Computed values

## tetragonal ordered InP0.5As0.5 (P-4m2), under biaxial strain of +2.4% in the (001) plane, other dimensions fixed
PET-MAD-S 1.6+D3(BJ) (machine-learned potential) results
lowest ω_opt(Γ) (< 0 if imaginary): 65.22 cm^-1

## PtS (P42/mmc), +3% biaxial strain in the (100) plane, other dimensions held
DFT-PBEsol results
lowest ω_opt(Γ) (< 0 if imaginary): 100.5 cm^-1

## rhombohedral BaTiO3, ε_[0001] = -1%, uniaxial
DFT-PBE results
lowest ω_opt(Γ) (< 0 if imaginary): 157.5 cm^-1
⟨ε_∞⟩: 5.603
zero-frequency electronic refractive index (directional average): 2.367
Δn (n_e − n_o): -0.143
measured: unstrained BaTiO3 (P4mm): electronic permittivity = 5.8 (square of refractive index), refractive index = 2.365 (at 546 nm), size of the birefringence = 0.097 (single crystal, at 450 nm)

## rhombohedral GeTe
DFT-PBEsol results
lowest ω_opt(Γ) (< 0 if imaginary): 78.20 cm^-1

## cubic CeO2, (111) in-plane biaxial strain of +0.5%
DFT-PBEsol results
lowest ω_opt(Γ) (< 0 if imaginary): 274.3 cm^-1
⟨ε_∞⟩: 7.833
zero-frequency electronic refractive index (directional average): 2.799
Δn (n_e − n_o): 0.023
measured: unstrained CeO2 (Fm-3m): electronic permittivity = 5.31 (single crystal, transmissivity and reflectivity), refractive index = 2.33

## Cu12Sn3Sb (Pmm2)
PET-OMat-S (machine-learned potential) results
lowest ω_opt(Γ) (< 0 if imaginary): 69.38 cm^-1

## hexagonal NiTe (P63/mmc), in the CrTe lattice
PET-OMat-S (machine-learned potential) results
lowest ω_opt(Γ) (< 0 if imaginary): -40.41 cm^-1

## SnSi9 (I-4m2), -1% uniaxial strain along [001]
DFT-PBEsol results
lowest ω_opt(Γ) (< 0 if imaginary): 66.71 cm^-1